DFT results

Formula	Space group	Case	Method	Remark	Result	expt.
monoclinic tantalum tin sulfide (TaSnS4)	P2/m, #10	-	r2SCAN+D3(BJ)	-	density of states at the Fermi level 0.469 states/eV per atom	-
marcasite-type ruthenium diantimonide	-	+2% biaxial strain in the (001) plane	r²SCAN	-	calculated smallest direct gap 0.665 eV	unstrained RuSb2 (orthorhombic marcasite-type, Pnnm): smallest direct gap = 0.79 eV (single crystal, along c, infrared reflectivity)
ScYSi2O7	C2	-	LDA	-	mean electron effective mass 1.80 electron masses	-
cubic LiNi2Sn intermetallic	Fm-3m, #225	-2% biaxial strain in the (110) plane	r²SCAN	-	density of states within about 0.2 eV of the Fermi level 0.579 states/eV per atom; mean Fermi velocity 5.514 10⁵ m/s; energy relative to the unstrained cell 7.566 meV/atom; mean in-plane stress, positive in tension -4.752 GPa	-
rhombohedral IrCo intermetallic	R-3m, #166	+1% biaxial strain in the (0001) plane	LAK	-	density of states within about 0.4 eV of the Fermi level 1.018 states/eV per atom; largest spin moment on one atom 2.058 μB	-
monoclinic La4AgAuCu2Se8	P2, #3	-1.5% uniaxial strain along [010]	GGA-PBEsol	-	volume 23.3 Å³ per atom	-
tetragonal yttrium indium nitride (YIn4N5)	I4/m, #87	+0.75% biaxial strain in the (001) plane	mBJ	-	hole mass (harmonic mean over directions) 0.643 m_e	-
tetragonal strontium titanium oxide (Sr3TiO5)	I4/mcm, #140	-	MACE-MPA-0 (machine-learned potential)	-	volume 15.7 Å³ per atom	-
orthorhombic calcium cobalt nickel germanide (Ca2CoNi2Ge2)	Pmma, #51	-	GGA-PBE	-	largest spin moment on one atom 0.720 μB	-
trigonal cadmium mercury zinc telluride (Cd3HgZn2Te6)	P3m1, #156	-	PET-MAD-S 1.6 (machine-learned potential)	-	lowest optical phonon at the zone centre (negative if imaginary) 14.44 cm⁻¹	-
monoclinic Ni3Au3Sn2 intermetallic	Pm, #6	-	PET-OMat-S (machine-learned potential)	-	shear modulus (Hill average) 23.25 GPa; Young's modulus (Hill average) 65.63 GPa; Poisson's ratio (Hill average) 0.411; longitudinal speed of sound in a polycrystal 3.463 km/s; transverse speed of sound in a polycrystal 1.343 km/s; elastic Debye temperature 179.2 K	-
tetragonal strontium zirconium hafnium oxide (Sr2ZrHfO6)	I4/m, #87	-	GGA-PBEsol	-	energy relative to the Amm2 structure -37.21 meV/atom	-
tetragonal indium gallium aluminum nitride (In2GaAlN4)	I-4, #82	+1.5% shear strain between [100] and [001]	SevenNet-0 (machine-learned potential)	-	energy relative to the unstrained cell 1.021 meV/atom; shear stress 1.625 GPa	-
monoclinic silicon dioxide	C2/m, #12	-	PET-OMat-S (machine-learned potential)	-	volume 9.3 Å³ per atom	SiO2 (P3221): volume = 12.56 Å³/atom (diffraction)
Mg3Sb2P4	P-43m	-	r²SCAN	-	density of states within about 0.2 eV of the Fermi level 0.206 states/eV per atom	-
InGa3Al2N6	P3m1	-2.25% biaxial strain in the (0001) plane, other dimensions held	GGA-PBEsol	-	hole mass (harmonic mean over directions) 0.712 m_e; energy relative to the unstrained cell 17.34 meV/atom; mean in-plane stress, positive in tension -10.84 GPa	-
monoclinic Sb4S3Se3	Pm, #6	+1% uniaxial strain along [010], other dimensions held	r2SCAN+D3(BJ)	-	mean distance to the nearest neighbour 2.571 Å; shortest distance from S to its first shell of neighbours 2.459 Å; longest distance from S to its first shell of neighbours 2.704 Å	-
orthorhombic TiVCo2 intermetallic	Pmm2, #25	-1.2% biaxial strain in the (001) plane	GGA-PBE	-	calculated band gap 0.00 eV	-
tetragonal lutetium niobate	P-4m2, #115	-	revPBE	doubtful	mean electron effective mass 0.64 electron masses	-
trigonal Mo2SeTe3	P3m1, #156	+1% uniaxial strain along [11-20]	PET-MAD-S 1.6+D3(BJ) (machine-learned potential)	-	lowest optical phonon at the zone centre (negative if imaginary) 22.77 cm⁻¹	-
orthorhombic hafnium zirconium vanadium nitride (HfZr2VN4)	Pmm2, #25	-	SevenNet-l3i5 (machine-learned potential)	-	volume 11.4 Å³ per atom	-
rhombohedral indium gallium oxide (InGaO3)	R3c, #161	+1.6% biaxial strain in the (11-20) plane	PET-MAD-S 1.6 (machine-learned potential)	-	volume 11.2 Å³ per atom	unstrained InGaO3 (P63/mmc): volume = 11.42 Å³/atom (diffraction)
Ga2AsBr	R3m	+1% biaxial strain in the (0001) plane	r²SCAN	-	calculated smallest direct gap 1.453 eV	-
SiCO4	P21	-	rSCAN	-	formation energy -1.97 eV per atom	-